When CaMg2Bi2 in P-3m1 (-4.5% uniaxial strain along [11-20], other dimensions held) is calculated with GW (G0W0 from PBEsol), the calculated bandgap is 1.11 eV.
We ran RPBE on Hf2ZrCN2 in C2/m (Immm order) and found that its calculated bandgap is 0.00 eV.
We ran PBE0@PBE on ordered Si0.5Ge0.5 in C2/m (+0.75% biaxial strain parallel to (100)) and found that its calculated bandgap is 1.62 eV. As measured, Si0.5Ge0.5 (alloy, amorphous) has an optical gap of 1.43 eV (film, hydrogenated a-Si,Ge:H, about 50 at.% Ge, magnetron sputtered, Tauc plot).
We ran DFT-r2SCAN on MoHfO4 in Cmmm (pressure: 8 GPa) and found that its calculated bandgap is 0.00 eV.
When zinc-blende aluminum arsenide (strained +2.25% in shear between [110] and [001]) is calculated with RPBE, the calculated bandgap is 1.52 eV. Measurements on unstrained AlAs (zincblende, F-43m) find a band gap of 2.15 eV (300 K, indirect, excitonic gap, photoluminescence).
When La2YLuO6 in P3m1 (-0.75% biaxial strain parallel to (0001)) is calculated with DFT-PBEsol, the calculated bandgap is 4.09 eV.
We ran HSEsol on Na2Bi2SO3 in Imm2 (at 4 GPa) and found that its calculated bandgap is 2.04 eV.
When rock-salt CaS in Fm-3m is calculated with GW (G0W0 from PBE), the calculated bandgap is 4.24 eV. In the lab, it shows a band gap of 4.41 eV.
When Cu2GeO2 in C2/c is calculated with PBE+U, the calculated bandgap is 1.51 eV.
We ran RPBE on InAuPdBi in F-43m (same cell size and shape as InAuPdSn) and found that its calculated bandgap is 0.00 eV.
We ran HSE06@PBE on B2NP in P-6m2 (at 3 GPa) and found that its calculated bandgap is 0.65 eV.
When Li2H6SeSO10 in P1 (-0.8% biaxial strain parallel to (010)) is calculated with DFT (LDA), the calculated bandgap is 3.96 eV.
We ran DFT-PBE on Pd in Fm-3m (-1% biaxial strain in the (001) plane) and found that its calculated bandgap is 0.00 eV. As measured, unstrained Pd (Fm-3m) has a band gap of 0 eV (a metal, no gap).
We ran DFT-r2SCAN on CaPtGa in Pnma (+2% uniaxial strain along [100]) and found that its calculated bandgap is 0.00 eV.
We ran DFT-HSE06 on PbBrI in F-43m (pressure: 4 GPa) and found that its calculated bandgap is 2.84 eV.
We ran DFT-PBEsol on alpha-sodium hydroxide and found that its calculated bandgap is 2.76 eV.
We ran DFT-r2SCAN on ordered MgSe0.25Te0.75 in P-4m2 and found that its calculated bandgap is 2.78 eV.
We ran rSCAN on Al4HfZrC5 in R3m (+3% biaxial strain in the (0001) plane) and found that its calculated bandgap is 0.00 eV.
We ran DFT-r2SCAN on WCu in P4/mmm (-3% biaxial strain in the (001) plane) and found that its calculated bandgap is 0.00 eV.
We ran BLYP+D3 on Cu2InAlSe4 in I-4 and found that its calculated bandgap is 0.38 eV.
When a freestanding sheet of WMoS3Se (uniaxial strain of +1.6% in the sheet plane, transverse to the shortest primitive vector, no Poisson relaxation) is calculated with DFT (LDA), the calculated bandgap is 1.45 eV.
When LuTaO4 in I-4m2 is calculated with DFT-PBE, the calculated bandgap is 2.70 eV.
We ran HSE06@PBE on alpha-zinc phosphide in P42/nmc (uniaxial ε_[110] = -3%, ε_⊥ = 0) and found that its calculated bandgap is 0.94 eV. Measurements on unstrained Zn3P2 (P42/nmc) find a band gap of 1.5 eV (300 K, direct).
We ran HSE06@PBE on ordered Ge0.25Si0.75O2 in C2 (-2.4% uniaxial strain parallel to [100]) and found that its calculated bandgap is 6.57 eV.
When Cs2MoNaF6 in Fm-3m (+2.4% biaxial strain parallel to (111)) is calculated with DFT-PBE, the calculated bandgap is 2.09 eV.
We ran DFT-r2SCAN on In3Ga2AlP6 in Cm (uniaxial ε_[100] = +2%, ε_⊥ = 0) and found that its calculated bandgap is 1.26 eV.
We ran HSE06@PBE on KNaH2S2 in Pm (-1.5% biaxial strain parallel to (001)) and found that its calculated bandgap is 3.92 eV.
When tin carbide in P63mc (+2% biaxial strain parallel to (0001)) is calculated with HSE06@PBE, the calculated bandgap is 1.33 eV.
When ordered PbSe0.5Te0.5 in Pmc21 (+1.5% biaxial strain parallel to (100)) is calculated with DFT-PBEsol, the calculated bandgap is 0.36 eV. Measurements on unstrained PbSe0.5Te0.5 (alloy, Fm-3m) find a band gap of 0.3 eV (300 K, optical gap).
We ran PBE+rVV10L on VZr in Pm-3m (+2.4% uniaxial strain parallel to [001]) and found that its calculated bandgap is 0.00 eV.
When CuTaS3 in Pnma (+2.4% biaxial strain in the (001) plane, other dimensions held) is calculated with PW91, the calculated bandgap is 0.52 eV. When unstrained CuTaS3 (Pnma) is measured, the band gap is 1.24 eV (photoluminescence).
We ran DFT (LDA) on GaAl3As4 in Amm2 (-1.5% uniaxial strain along [100]) and found that its calculated bandgap is 0.94 eV. As measured, unstrained Ga0.25Al0.75As (alloy, F-43m) has a band gap of 2.0 eV (300 K, indirect, Schottky barrier photoresponse).